Calculated properties

trigonal YInN₂ in #164
functional: PBEsol
remark: without LO-TO splitting
maximum zone-center phonon frequency (no LO-TO splitting): 577 cm⁻¹

zinc-blende GaP in #216
functional: PBE
remark: without LO-TO splitting
maximum zone-center phonon frequency (no LO-TO splitting): 343 cm⁻¹
lab value: highest zone-centre phonon 364.8 cm⁻¹ (far-infrared ellipsometry)

tetragonal CoPtAgAl in #99
functional: PBE
remark: without LO-TO splitting
maximum zone-center phonon frequency (no LO-TO splitting): 271 cm⁻¹

nitratine (NaNO3) in R-3c
functional: PET-OMat-S (machine-learned potential)
remark: without LO-TO splitting
maximum zone-center phonon frequency (no LO-TO splitting): 1372 cm⁻¹
lab value: NaNO3 (R-3c): highest zone-centre phonon 1384 cm⁻¹ (powder, film, micro-Raman)

rhombohedral ZnAl in #166, lattice fixed to that of CdAl
functional: PET-MAD-S 1.6 (machine-learned potential)
remark: doubtful: it relaxed to a cell whose proportions differ from the given one's by over 8%; without LO-TO splitting
maximum zone-center phonon frequency (no LO-TO splitting): 148 cm⁻¹

tetragonal Cu₂CN₂ in #139, biaxially strained by -1.5% in the (100) plane
functional: vdW-DF-cx
remark: without LO-TO splitting
maximum zone-center phonon frequency (no LO-TO splitting): 1954 cm⁻¹

rutile TiO2 in P42/mnm, +1.5% biaxial strain in the (100) plane
functional: rigid-ion Morse (force field)
remark: without LO-TO splitting
maximum zone-center phonon frequency (no LO-TO splitting): 864 cm⁻¹
lab value: unstrained TiO2 (rutile, P42/mnm): highest zone-centre phonon 826 cm⁻¹ (Raman)

hcp Sn in #194
functional: PBE
remark: without LO-TO splitting
maximum zone-center phonon frequency (no LO-TO splitting): 90 cm⁻¹
lab value: Sn (β-Sn, I41/amd): highest zone-centre phonon 132.5 cm⁻¹ (Γ5 mode, neutron scattering)